Simulation summary

crystal & space group & case & method & result & experiment \\
\hline
monoclinic Cu1 O3 Ta1 & C2/m & - & DD-RSH-CAM with spin-orbit coupling & calculated bandgap difference (lowest direct − fundamental, DD-RSH-CAM) 0.04 eV & - \\
orthorhombic Be1 Hf4 N2 & Cmcm & (130) surface & r²SCAN & electron work function 3.7 eV & - \\
orthorhombic C3 Hf2 Nb1 & Pnma & - & r²SCAN & ΔE$_{f}$ -0.9 eV per atom & - \\
orthorhombic ordered TiSn$_{0.5}$Si$_{1.5}$ & C222$_{1}$ & - & r²SCAN & ΔE$_{f}$ -0.3 eV per atom & - \\
hexagonal Co3 Ga1 Nb2 & P6$_{3}$/mmc & (10$\bar{1}$1) surface & r²SCAN & electron work function 4.0 eV & - \\
tetragonal Ag1 Ga1 Mg2 Te4 & I$\bar{4}$2m & $\mathrm{Zn_{Ga}}$ defect & r2SCAN+rVV10, against HSE06's band edges & E$_{C}$ − E$_{D}$ 2.02 eV; acceptor charge transition level referenced to the VBM 0.16 eV; trap depth of the deepest defect level, relative to the nearest band edge 0.16 eV & - \\
orthorhombic Ge2 K1 N3 & Cmc2$_{1}$ & - & r2SCAN+rVV10 & incompressibility 161 GPa & - \\
cubic In1 O1 Sc3 & Pm$\bar{3}$m & (100) surface & r²SCAN & surface energy σ 1.2 J m⁻² & - \\
Mn3Fe2Si3 & P63/mcm & (10-10) surface & r²SCAN & electron work function 4.9 eV & - \\
orthorhombic Dy1 Ni1 Rh1 & Imma & - & r²SCAN & ΔE$_{f}$ -0.7 eV per atom & - \\
tetragonal B2 Ir5 Mg2 Si1 & P4/mbm & - & GGA-PBEsol & volume 13 Å³ per atom & volume = 12.56 Å³/atom (diffraction) \\
scheelite-type AgTcO4 & I41/a & - & an optimally tuned hybrid (PBE-based, with a spin-orbit correction) & calculated E$_{g}$^dir − E$_{g}$ (optimally tuned hybrid) 0.20 eV & - \\